DFT results

With AM05, we obtain for SnCuAuAg in P3m1 (remark: doubtful: it includes the strain energy of another functional's geometry) a formation energy of 0.18 eV per atom.

Calculations on Al2B2N3As in Pmm2 with PBE yield a density of states within about 0.2 eV of the Fermi level of 0.224 states/eV per atom.

Calculations on ordered PtSe1.5Te0.5 in P-3m1 with r2SCAN+rVV10 yield a density of states within about 0.4 eV of the Fermi level of 0.278 states/eV per atom.

Calculations on GeHf2N4 in P21/m with PBE yield an electron effective mass of 0.41 electron masses.

Calculations on NiMn2La2 in Cmce with PBE yield a formation energy of 0.08 eV per atom.

With r2SCAN, we obtain for Ga2AlInAsBi3 in Cm (+2% [010] uniaxial strain) (remark: doubtful) a density of states within about 0.2 eV of the Fermi level of 0.037 states/eV per atom.

Calculations on BP in P-6m2 with GFN1-xTB (tight binding) yield an elastic constant C33 of 22.85 GPa, an elastic constant C44 of 1.22 GPa and a Poisson's ratio (Hill average) of 0.288. In the lab, BP (F-43m) shows a Poisson's ratio of 0.19.

Calculations on iron (Fe) in I4/mmm (+2.4% [001] uniaxial strain) with PBE yield a theoretical band gap of 0.00 eV. As measured, unstrained Fe (Im-3m) has a band gap of 0 eV (a metal, no gap).

With PBEsol, we obtain for zirconium(IV) sulfide (ZrS2) in Fd-3m a lowest optical phonon at the zone centre (negative if imaginary) of 59.95 cm⁻¹.

Calculations on CoPdTi2Si4 in Pm with WC yield a density of states within about 0.2 eV of the Fermi level of 0.370 states/eV per atom.

With LDA, we obtain for GaTi2 in P63/mmc (P = 2.5 GPa) a lattice constant a of 4.407 Å, a lattice constant c of 5.274 Å, a density of 6.194 g/cm³, a mean distance to the nearest neighbour of 2.575 Å, a shortest distance from Ga to its first shell of neighbours of 2.544 Å and a longest distance from Ga to its first shell of neighbours of 2.866 Å. As measured, GaTi2 (B8_2, P63/mmc) at ambient pressure has a = 4.51, c = 5.5 Å.

Calculations on NbW2 in I4/mmm with PBE yield a density of states within about 0.2 eV of the Fermi level of 0.392 states/eV per atom and a mean Fermi velocity of 8.378 10⁵ m/s.

With r2SCAN+rVV10, we obtain for VNbO4 in Pmma (spins ferromagnetic) a magnetic moment of 0.33 μB per atom.

With PBEsol, we obtain for ordered Al0.4Sc0.6N in C2/m a density of 4.233 g/cm³, a mean distance to the nearest neighbour of 2.079 Å, a lattice constant a of 9.566 Å, a lattice constant b of 4.378 Å, a lattice constant c of 6.747 Å and a β of the conventional cell of 134.0 °.

Calculations on octalithium plumbate (Li8PbO6) in R-3 (ε = +1.6% along [0001], all other strain components zero) with PBEsol (remark: doubtful) yield a hole mass (harmonic mean over directions) of 1.531 m_e.

Calculations on MnCo3 in Pm-3m with r2SCAN yield a magnetic moment of 2.26 μB per atom. In the lab, Co0.75Mn0.25 (alloy, Fm-3m) shows a saturation moment per atom of 0.5 μB (magnetisation).

With PBE, we obtain for GaB5P6 in P31m a formation energy of -0.31 eV per atom.

Calculations on Ba2HfZrP4 in P4mm (+1% biaxial strain in the (001) plane) with PET-OMAD-S (machine-learned potential) yield a volume of 27.9 Å³ per atom.

With PBEsol, we obtain for TaPb2ScO6 in Amm2 (remark: doubtful) an electron effective mass of 0.87 electron masses.

With PBEsol, we obtain for PtFe2Ru in P4/mmm (-1.6% [110] uniaxial strain) a magnetic moment of 0.00 μB per atom.

With PBEsol, we obtain for FeCdC2O6 in R-3 (lattice parameters set to CaCdC2O6 values) a mean distance to the nearest neighbour of 1.505 Å and a mean distance from the Fe site to its 6 nearest neighbours of 2.217 Å.

Calculations on La2FeAlO6 in R-3 with HSE06 yield a magnetic moment of 0.30 μB per atom.

With LDA, we obtain for Sr2ZrSnO6 in P4/mmm (remark: doubtful) a hole mass (harmonic mean over directions) of 1.129 m_e.

Calculations on Zn3HgSe2Te2 in Pmm2 (ε = +1.5% along [100], all other strain components zero) with PBE0@PBE yield a theoretical smallest direct gap of 1.922 eV.